Simulation summary

[GGA-PBEsol] cubic La₆Sn₂NO (Fm-3m, No. 225), gallium substituting for tin, sublattice concentration 1/8: density of electronic states g(E) within roughly 0.4 eV on either side of the Fermi level = 0.726 states/eV per atom
[r²SCAN] Rb2MgCl2Br2 (I4/mmm): theoretical energy gap = 5.10 eV
[DFT-LDA] (11-20)-oriented rhombohedral Mo₂AlC surface (R3m, No. 160), 7.5 Å thick film: E_vac − E_F = 4.37 eV
[vdW-DF3-opt2] tetragonal SnTeS (P4₂mc, No. 105): theoretical energy gap = 0.00 eV
[r²SCAN] rock-salt NpP: density of electronic states g(E) within roughly 0.4 eV on either side of the Fermi level = 1.305 states/eV per atom, spin polarisation of the electronic states near the Fermi level = 81.19 %, largest local spin magnetic moment μ_spin = 3.407 Bohr magnetons; vs experiment: ordered moment = 2.2 μB (for Np)
[PET-MAD-S 1.6+D3(BJ) (machine-learned potential)] monoclinic Ba₄SiCl₄ (C2/m, No. 12): G_VRH = 8.49 GPa, VRH Young's modulus = 22.24 GPa, VRH Poisson's ratio = 0.311, longitudinal wave velocity of the polycrystalline aggregate = 3.026 km/s, polycrystalline transverse sound velocity = 1.585 km/s, θ_D from elastic constants = 155.3 K
[HSE] orthorhombic RbAuS₂ (Cmcm, No. 63): formation energy = -0.61 eV per atom
[HSE] (100)-oriented orthorhombic ordered Cd₀.₂Hg₀.₆Zn₀.₂Se surface (Imm2, No. 44), 8.5 Å thick film: theoretical energy gap = 1.58 eV
[TM] orthorhombic ordered AlAs₀.₅Sb₀.₅ (Pmm2, No. 25), neutral hydrogen in an interstitial position, 48-atom supercell, referenced to the pure elements (remark: doubtful: it includes the strain energy of another functional's geometry): E_form = 0.96 eV
[DFT-LDA] (11-20)-oriented rhombohedral GeS surface (R3m, No. 160), 7.5 Å thick film: E_vac − E_VBM = 5.03 eV; vs experiment: GeS (orthorhombic (GeS-type, Pnma)): ionisation energy = 5.7 eV (photoemission)
[SOGGA] trigonal ZrCrGe (P31m, No. 157), neutral zirconium antisite on the chromium site, 27-atom supercell, referenced to the pure elements (remark: doubtful: it includes the strain energy of another functional's geometry): E_form = -0.59 eV
[GGA-PBEsol] rhombohedral Ta₂VMo₃ (R-3m, No. 166): formation energy = -0.05 eV per atom